Calculated properties

When HfSnO₄ in Cmmm is calculated with HSE06, the Debye temperature from elastic constants is 521.6 K. We ran r²SCAN on CaTiIrAl in P4/nmm (-1.5% biaxial strain in the (110) plane, other dimensions held) (remark: doubtful: the average over energy may be far from the value at the Fermi level itself, and can even change the other way) and found that its DOS within ~0.2 eV of EF is 0.251 states/eV per atom. When VHfS₄ in I4̄ (magnetic ordering: ferromagnetic) is calculated with PBEsol, the average volume per atom is 24 Å3/atom. When Pt₂Fe₅Pd₃ in P2/m is calculated with optB86b-vdW, the net magnetization is 1.6 μB per atom. We ran r²SCAN on NiAuAg₃In in P6̄m2 and found that its formation energy from the elements is 0.0 eV/atom. When SnGeC10 in P3m1 is calculated with r²SCAN, the DOS within ~0.4 eV of EF is 0.128 states/eV per atom. When SnSi₂O₆ in C2 (using the Si₂GeO₆ cell parameters) is calculated with AM05, the computed energy gap is 3.4 eV. We ran LDA on Cd₂Al₂S₂Se₃ in P3̄m1 (remark: doubtful: it includes the strain energy of another functional's geometry) and found that its formation energy from the elements is -0.8 eV/atom. In experiments on PbSe (rock salt, Fm-3m), the bulk modulus is 47.9 GPa (298 K, high-pressure neutron powder diffraction). We ran r2SCAN+rVV10 on lead selenide in I4/mmm and found that its bulk elastic modulus is 54 GPa. We ran LDA on thoreaulite (Ta₂SnO₆) and found that its computed energy gap is 2.2 eV. We ran PBEsol on K₂ZrI₄Br₂ in I4/m (remark: doubtful) and found that its me* is 1.06 m0. When Cu₂Co₃In₃ in P6̄2m is calculated with r²SCAN, the calculated density is 8.465 g cm⁻³, the nearest-neighbor distance averaged over all atoms is 2.531 angstrom, the length of lattice vector a is 6.150 angstrom, the lattice constant c is 3.883 angstrom and the mean distance between the copper site and the 9 closest atoms is 2.668 angstrom.